First-principles data

rVV10 run on C2H6N10O2 in P-1 finished: V/N = 8.8 Å^3/atom; vs measured: volume = 8.77 Å³/atom (298 K, diffraction)